At the DFT (PBE) level, ordered Sc0.6Ga0.4N in #139 shows a shear modulus (Hill average) of 132.7 GPa, a Young's modulus (Hill average) of 324.6 GPa, an elastic constant C11 of 374.9 GPa, an elastic constant C12 of 49.64 GPa and an elastic constant C13 of 141.4 GPa.

According to r2SCAN meta-GGA, MgZn4O5 in I-4m2 (-2.25% uniaxial strain along [001]) has a lattice constant a of 3.260 Å, a lattice constant c of 22.23 Å, a density of 5.142 g/cm³, a mean distance to the nearest neighbour of 1.971 Å, a shortest distance from O to its first shell of neighbours of 1.960 Å and a longest distance from O to its first shell of neighbours of 1.979 Å.

According to HSE06 hybrid DFT, wurtzite AlN in P63mc has a calculated band gap of 5.4 eV. In the lab, it shows a band gap of 6.2 eV (wurtzite, 298 K).

According to CHGNet 0.3.0 (machine-learned potential), Cr2GeO4F2 in #62 (remark: not the ground state) has a lowest optical phonon at the zone centre (negative if imaginary) of 81.02 cm⁻¹.

According to GW (G₀W₀@PBEsol), YScSi2O7 in C2 has a calculated smallest direct gap of 7.470 eV.

According to HSE06@PBE, Mg4Se3Te in P3m1 (-0.8% uniaxial strain along [1-100]) has a calculated smallest direct gap of 2.416 eV.

At the DFT (PBEsol) level, zirconium(III) nitride (ZrN) in #194 shows a volume of 12 Å³/atom. In the lab, ZrN (Fm-3m) shows a volume of 11.99 Å³/atom (diffraction).

At the SevenNet-l3i5 (machine-learned potential) level, a sheet of titanous fluoride (TiF3) shows a formation energy of -3.2 eV/atom.

At the HSE06@PBE level, ordered Sn0.25Ge0.75Se in #6 ([010] axis strained uniaxially by +1.5%) shows a calculated smallest direct gap of 1.234 eV.

According to r2SCAN meta-GGA, InGaAl3As5 in R3m (-0.75% biaxial strain in the (0001) plane) has a calculated smallest direct gap of 0.804 eV.

According to r²SCAN+rVV10, the tin tungsten oxide Sn3WO8 in #3 (remark: doubtful: it includes the strain energy of another functional's geometry) has a formation energy of -1.9 eV/atom.

At the GFN1-xTB (tight binding) level, bcc wolfram shows a bulk modulus of 283 GPa. As measured, it has a bulk modulus of 311.5 GPa.